Computed values

Formula & Space group & System & Theory & Volume [Å³ per atom] & lab value \\
\hline
In5Ni6Pd & Imm2 & -1% biaxial strain parallel to (001) & SevenNet-l3i5 (machine-learned potential) & 16.9 & - \\
W2HfGe3Si3 & I4mm & - & r2SCAN & 15.0 & - \\
TaSbO5 & I4mm & - & PBE & 19.2 & - \\
cubic SrTiO3 & Pm-3m & -1% biaxial strain in the (111) plane & PBEsol & 11.7 & unstrained SrTiO3 (Pm-3m): volume 11.91 Å³/atom (diffraction) \\
ordered Ge0.75Si0.25O2 & Cmmm & - & PBE & 9.3 & - \\
CoRuSi4 & R-3m & - & MACE-MPA-0 (machine-learned potential) & 14.0 & - \\
WTiO5 & Amm2 & - & PET-OMat-S (machine-learned potential) & 13.4 & - \\
galena (PbS) & Fm-3m & - & LDA & 24.5 & volume 26.06 Å³/atom (250 K, diffraction) \\